Computed values

Task: estimate the r2SCAN meta-GGA result for SnSr3Te4 (space group Pmm2).
Answer: V/N 37.0 Å³ per atom

In the lab, UB12 (Fm-3m) shows a volume of 8.01 Å³/atom (diffraction).
Q: What does r2SCAN meta-GGA give for UB12 (space group Fm-3m)?
A: The V/N is 7.9 Å³ per atom.